* HgF2 [P63/mmc]: DFT-PBE cell volume per atom 13.8 Å^3/atom [measured: HgF2 (Fm-3m): volume 14.17 Å³/atom (diffraction)]
* tetragonal Na2LiVO4 [#121]: DFT-r2SCAN cell volume per atom 13.2 Å^3/atom
* orthorhombic Na4CuO2I2 [#72]: DFT-r2SCAN cell volume per atom 23.8 Å^3/atom
* triclinic CuMnF4 [#2]: DFT-r2SCAN cell volume per atom 12.1 Å^3/atom
* orthorhombic CaLaAl2 [#38]: DFT-r2SCAN cell volume per atom 29.4 Å^3/atom
* tetragonal RbFeF4 [#88]: r²SCAN+U cell volume per atom 17.7 Å^3/atom [measured: RbFeF4 (Pbcm): volume 15.10 Å³/atom (diffraction)]
* monoclinic AlHSiO4 [#10]: DFT-PBE cell volume per atom 7.5 Å^3/atom
* Rb2CuSb [Cmcm]: DFT-HSE06 cell volume per atom 36.9 Å^3/atom
* hexagonal GdRhC6 [#189]: DFT-r2SCAN cell volume per atom 11.8 Å^3/atom
* tetragonal Rb2OsO4 [#139]: DFT-r2SCAN cell volume per atom 15.5 Å^3/atom
* CsAgClF2 [I4/mcm]: DFT-r2SCAN cell volume per atom 22.3 Å^3/atom
* tetragonal RbLiMnO2 [#115]: DFT-r2SCAN cell volume per atom 16.2 Å^3/atom
* monoclinic Cu2MgO4 [#13]: DFT (LDA) cell volume per atom 10.4 Å^3/atom
* triclinic Fe2N [#2]: DFT-r2SCAN cell volume per atom 10.2 Å^3/atom [measured: Fe2N (P-31m): volume 9.75 Å³/atom (diffraction)]
* orthorhombic MnBrCl [#18]: r²SCAN+U+rVV10 cell volume per atom 24.4 Å^3/atom
* antifluorite K2O: DFT-r2SCAN cell volume per atom 21.5 Å^3/atom [measured: volume 22.22 Å³/atom (diffraction)]
* tetragonal Y2Ir2In [#127]: DFT-PBE cell volume per atom 21.8 Å^3/atom
* Zr2NiGa8 [P4/mmm]: DFT-r2SCAN cell volume per atom 16.4 Å^3/atom
* tetragonal Cs2SrF4 [#139]: DFT-r2SCAN cell volume per atom 23.9 Å^3/atom
* tetragonal RbBrF4 [#140]: r²SCAN+rVV10 cell volume per atom 18.9 Å^3/atom
* Ba2MgPuO6 [Fm-3m]: DFT-r2SCAN cell volume per atom 14.5 Å^3/atom
* monoclinic PtPoO4 [#14]: r²SCAN+rVV10 cell volume per atom 11.8 Å^3/atom
* hexagonal BaAgAs [#194]: HSEsol cell volume per atom 26.8 Å^3/atom [measured: volume 27.32 Å³/atom (diffraction)]
* Cr2AsO6 [P42/mnm]: DFT-PBE cell volume per atom 9.7 Å^3/atom